At the HSE06+D3 level, rhombohedral CdCN2 in R-3m shows a formation energy from the elements of 0.1 eV/atom.
According to r2SCAN+U, orthorhombic AlVMoO7 in Pnma has a volumetric mass density of 3.38 g/cm^3 and a formation energy with respect to competing phases of 0 meV per atom.
At the DFT (r2SCAN) level, tetragonal Fe4BeSi2B in I4/mcm shows a volumetric mass density of 6.18 g/cm^3, a formation energy with respect to competing phases of 130 meV per atom, a cohesive energy of 4.89 eV/atom and a DOS at the Fermi level of 0.30 per eV per atom.
At the hybrid DFT (HSE06) level, rhombohedral Rb2Ca(SeO3)2 in R-3m shows a volume of 18 Å3/atom.
According to DFT (LDA), orthorhombic Ti3ON in Imm2 has a K0 of 220 GPa.
Experiment gives Sb2S3 (stibnite, Pnma) a density of 4.63 g/cm³ (specific gravity of mineral). At the r2SCAN+D4 level, rhombohedral Sb2S3 in R-3m shows a volumetric mass density of 4.60 g/cm^3 and a formation energy with respect to competing phases of 77 meV per atom.
At the DFT (r2SCAN) level, tetragonal Pd3Hg(111) in I4/mmm shows a surface energy σ of 1.4 J/m².
At the DFT (r2SCAN) level, hexagonal Cu3Ta7O19 in P63/m shows a formation energy E_f of the most favorable swap defect between two different elements of 1.88 eV.
According to RPBE, cubic U4Ir7Ge6(111) in Im-3m has an energy of adsorption of CO (GGA-RPBE) of -1.467 eV.
As measured, MoBe12 (phase not stated) has a Young's modulus of 103 GPa (ceramic, 1144 K). At the DFT (r2SCAN) level, tetragonal MoBe12 in I4/mmm shows a shear modulus of 164 GPa and a modulus of elasticity of 357 GPa.
At the DFT (r2SCAN) level, monoclinic Pt3BiSbSe2 in C2/m shows a magnetic moment per atom of 0.0 Bohr magnetons per atom.
At the DFT (r2SCAN) level, triclinic Fe3Al3Sn2 in P-1 shows a magnetic moment per atom of 0.0 Bohr magnetons per atom.
At the DFT (r2SCAN) level, tetragonal Nb3Mo2Ru(102) in P4/mmm shows a work function of 4.2 eV.
In experiments on Mn2VGa (Fm-3m), the saturation moment per atom is 0.45 μB (polycrystal, 5 K, SQUID VSM magnetisation). According to DFT (r2SCAN), cubic Mn2VGa in Fm-3m has a magnetic moment per atom of 1.1 Bohr magnetons per atom.
At the optB86b-vdW level, rhombohedral As2Te2Se in R-3m shows a volumetric mass density of 6.05 g/cm^3 and a formation energy with respect to competing phases of -16 meV per atom.
According to DFT (r2SCAN), Li2B in P-3m1 has a shear modulus of 22 GPa and a modulus of elasticity of 52 GPa.
At the DFT (r2SCAN) level, tetragonal FeAlSi in I4mm shows a shear modulus of 105 GPa and a modulus of elasticity of 259 GPa.
At the DFT (r2SCAN) level, monoclinic Ni3SiB(201) in C2/m (spin-paired calculation) shows a work function of 5.0 eV.
At the r2SCAN+U level, VMo7(P2O7)8 in P-1 shows a shear modulus of 48 GPa and a modulus of elasticity of 114 GPa.
At the DFT (r2SCAN) level, monoclinic Mn4FeGe in Cm shows a volumetric mass density of 7.19 g/cm^3, a formation energy with respect to competing phases of 39 meV per atom, a cohesive energy of 3.65 eV/atom and a DOS at the Fermi level of 0.42 per eV per atom.
At the optB86b-vdW level, orthorhombic Ca2CdAs2 in Cmc21 shows a magnetic moment per atom of 0.0 Bohr magnetons per atom.
At the hybrid DFT (HSE06) level, monoclinic BiRuO4 in P21/c shows a calculated bandgap of 1.4 eV.
At the hybrid DFT (HSE06) level, monoclinic Cs8Cd7In8RuF48 in Cm shows a calculated bandgap of 2.5 eV.
At the DFT (r2SCAN) level, tetragonal Ba9In4(100) in I4/m (remark: on the Ba side of (100), next to Ba) shows an activation barrier Ea for NH3(ads) dissociation calculated with the r2SCAN functional of 0.79 eV, an Ea(NH3(g) dissociative adsorption, r2SCAN) of 0.17 eV and a DFT-r2SCAN transition-state energy for bond cleavage in NH3 of 0.172 eV.